Simulation summary

When ZrTi2W (P4/mmm) is calculated with vdW-DF-cx, the density of states within about 0.2 eV of the Fermi energy is 1.554 states/eV per atom and the Fermi velocity averaged over the Fermi surface is 3.102 10⁵ m/s.
We ran PET-OMat-S (machine-learned potential) on Ba2Ga4TeSe7 (Pm) and found that its bulk modulus K is 24 GPa.
We ran DFT-r2SCAN on MgZnRb2F6 (Fm-3m) and found that its electron effective mass m* is 0.51 m₀.
We ran MACE-MPA-0 (machine-learned potential) on MnAl (P4/mmm) (remark: without LO-TO splitting) and found that its maximum zone-center phonon frequency (no LO-TO splitting) is 267 cm⁻¹.
When ZrTiGeSi3 (C2) is calculated with DFT-HSE06, the heat of formation is -0.52 eV/atom.
We ran OFR2 on SrMgAu2In2 (P-3m1) and found that its mean atomic volume is 23.7 Å^3/atom.
When Ba2Zn4Bi3P (C222) is calculated with DFT-HSE06, the calculated energy band gap is 0.00 eV.
When antimony telluride iodide (P3m1) is calculated with PET-OMat-S+D3(BJ) (machine-learned potential), the mean atomic volume is 35.4 Å^3/atom. When SbTeI (C2/m) is measured, the volume is 34.63 Å³/atom (diffraction).
We ran SevenNet-0 (machine-learned potential) on Ba2NiCu (R3m) and found that its mean atomic volume is 34.7 Å^3/atom.
We ran MACE-MPA-0 (machine-learned potential) on NiAuAg2 (R3m) and found that its mean atomic volume is 16.4 Å^3/atom.
When Mn2GaB6 (R-3m) is calculated with DFT-PBEsol (remark: without LO-TO splitting), the maximum zone-center phonon frequency (no LO-TO splitting) is 914 cm⁻¹.
We ran DFT-HSE06 on HfCuAl2 (P4/mmm) (remark: without LO-TO splitting) and found that its maximum zone-center phonon frequency (no LO-TO splitting) is 340 cm⁻¹.